First-principles data

Formula; Space group; System; measured; Method; Remark; Result
MnZn3; Pm-3m; on the lattice of MnNi3; unstrained MnZn3 (α): ordered moment = 2.5 μB (for Mn, neutron diffraction); DFT (r2SCAN); -; "density of states within about 0.2 eV of the Fermi level 0.409 states/eV per atom; mean Fermi velocity 5.913 10⁵ m/s; spin polarisation near the Fermi level -8.38 %; largest spin moment on one atom 2.671 μB"
Cu4TlSe3; P4/mmm, #123; uniaxial ε_[001] = -3%, ε⊥ = 0; -; DFT (LDA); -; "density of states within about 0.2 eV of the Fermi level 0.321 states/eV per atom; energy relative to the unstrained cell 4.522 meV/atom; uniaxial stress, positive in tension -2.735 GPa"
BaGeSi; R3m, #160; -; -; TPSS; -; "density of states within about 0.2 eV of the Fermi level 0.281 states/eV per atom; mean Fermi velocity 3.921 10⁵ m/s"
CrPtO2; R-3m, #166; -; -; DFT (PBEsol); not the ground state; "density of states within about 0.2 eV of the Fermi level 0.173 states/eV per atom; spin polarisation near the Fermi level -0.57 %; largest spin moment on one atom 2.765 μB"
Ru2LaGe2; I4/mmm, #139; -; -; PBEsol+U; -; density of states within about 0.2 eV of the Fermi level 0.464 states/eV per atom
L10 FePd; P4/mmm; -; ordered moment = 3.01 μB (for Fe, extrapolated from room temperature to 0 K, by neutron diffraction); LAK; -; "density of states within about 0.2 eV of the Fermi level 0.602 states/eV per atom; mean Fermi velocity 5.280 10⁵ m/s; spin polarisation near the Fermi level -61.53 %; largest spin moment on one atom 3.335 μB"
Pt2NI; P-4m2, #115; -; -; SCAN; -; "density of states within about 0.2 eV of the Fermi level 0.378 states/eV per atom; mean Fermi velocity 2.642 10⁵ m/s"
Al4WTa; Cmmm, #65; -; -; RPBE; -; density of states within about 0.2 eV of the Fermi level 0.780 states/eV per atom
InGaNAs; R3m, #160; pressurized to 3 GPa; -; optB88-vdW; -; density of states within about 0.2 eV of the Fermi level 0.241 states/eV per atom
CaIrO3; Cmcm; -; -; DFT (LDA); -; density of states within about 0.2 eV of the Fermi level 0.654 states/eV per atom
Ni3Pd2PtSi3; Pm, #6; biaxially strained by +2% in the (001) plane; -; r²SCAN+rVV10; -; density of states within about 0.2 eV of the Fermi level 0.238 states/eV per atom
NiMnAs2S6; C2, #5; in the MnNiP2S6 lattice; -; DFT (LDA); -; "density of states within about 0.2 eV of the Fermi level 0.483 states/eV per atom; spin polarisation near the Fermi level -65.66 %; largest spin moment on one atom 1.349 μB"